First-principles data

Cu2Sb-type MnAlGe (P4/nmm) | DFT-PBEsol | volume: 14.4 Å³ per atom [measured: volume 15.15 Å³/atom (diffraction)]
Fe7Al8 (C2221) | DFT-PBEsol | net moment: 0.81 μB per atom
InGeTe (R-3m) | r2SCAN+rVV10 | volume: 31.1 Å³ per atom
Co5Al6 (Immm) | DFT (r2SCAN) | calculated band gap: 0.00 eV
CaTi2Te5 (Cm) | DFT (r2SCAN) | volume: 31.0 Å³ per atom
Y2SbO5 (P1) | r2SCAN+rVV10 | energy of formation: -3.07 eV per atom
SrCaAgF5 (Pnma) | DFT (r2SCAN) | net moment: 0.00 μB per atom
Ru2Cu3 (P2/m) | DFT (r2SCAN) | volume: 12.4 Å³ per atom
Pd6S (P-31c), (10-11) surface | DFT (r2SCAN) | surface energy: 1.36 J/m²
La2PdGe2 (I41md) | DFT (r2SCAN) | net moment: 0.05 μB per atom
NdCuMnTe3 (Cmcm) | DFT (r2SCAN) | largest altermagnetic splitting: 0.28 eV | mean altermagnetic splitting: 0.059 eV | lead of the best altermagnetic order over the best other: 0.2 meV per magnetic atom
BeMn2F6 (Pnma) | r2SCAN+U | volume: 11.1 Å³ per atom
GeIrF8 (Cc) | r2SCAN+rVV10 | volume: 12.0 Å³ per atom
Mn4N3 (P4/mmm) | DFT (r2SCAN) | net moment: 0.01 μB per atom
InAlSnO5 (P-1) | r2SCAN+rVV10 | energy of formation: -2.30 eV per atom
CaRu2O6 (Pnma) | DFT (r2SCAN) | volume: 11.6 Å³ per atom